Calculated properties

We ran DFT-HSE06 on huanzalaite (MgWO₄) and found that its calculated least direct gap is 5.04 eV. Experiment gives it a band gap of 4.06 eV (wolframite, monoclinic).
When Rb₄Ge(P₂S₆)₂ in C2/c (on the r2SCAN+rVV10 structure) is calculated with r2SCANh, the calculated least direct gap is 3.12 eV.
We ran DFT-r2SCAN on BaMgF₄ in Cmc2₁ and found that its calculated least direct gap is 8.05 eV. When BaMgF4 (Cmc21) is measured, the optical gap is 9.5 eV (absorption onset from transmission and excitation spectra).
When KAsSe₂ in Cc is calculated with revTPSS, the calculated least direct gap is 1.85 eV.
We ran r2SCANh on chalcopyrite CuGaS₂ (on the r2SCAN structure) and found that its calculated least direct gap is 1.98 eV. Experimentally, it has a band gap of 2.4 eV (chalcopyrite).
We ran PBE0 on K4Nb2S11 in Pca21 (on the r2SCAN+rVV10 structure) and found that its calculated least direct gap is 3.01 eV.
We ran HSE06+D3 on baghdadite (Ca₃ZrSi₂O₉) and found that its calculated least direct gap is 6.60 eV.
When cubic La₂O₃ in Ia3̄ is calculated with HSE06+D3, the calculated least direct gap is 5.15 eV. Measurements on La2O3 (C-form, Ia-3) find an optical gap of 5.6 eV (film, onset of strong absorption, UV absorption edge).
We ran BEEF-vdW on Rb₂Cu₂TiS₄ in P4₂/mcm and found that its calculated least direct gap is 1.91 eV.
When YAP (YAlO₃) is calculated with LAK, the calculated least direct gap is 6.34 eV.
When rhombohedral Cs₄PbBr₆ (on the r2SCAN+rVV10 structure) is calculated with PBE0, the calculated least direct gap is 5.42 eV. In the lab, it shows an optical gap of 3.9 eV (Pb2+ A-band transition energy).
We ran vdW-DF2 on orthorhombic GdScO₃ and found that its calculated least direct gap is 2.93 eV.
When MgIn2S4 in Imma (on the r2SCAN structure) is calculated with LC-ωPBE, the calculated least direct gap is 6.85 eV.
We ran r2SCANh on Ba₂CuTeO₆ in C2/m (on the r2SCAN structure) and found that its calculated least direct gap is 2.71 eV.
When K₂Mn(SO₄)₂·2H₂O in P1̄ is calculated with PBE+U, the calculated least direct gap is 4.63 eV.
When KInSe₂ in C2/c (on the r2SCAN+rVV10 structure) is calculated with r2SCAN with spin-orbit coupling, the calculated least direct gap is 2.01 eV. Measurements on KInSe2 (C2/c) find an optical gap of 2.71 eV (at an unstated temperature, from a Tauc plot of absorption, on a film).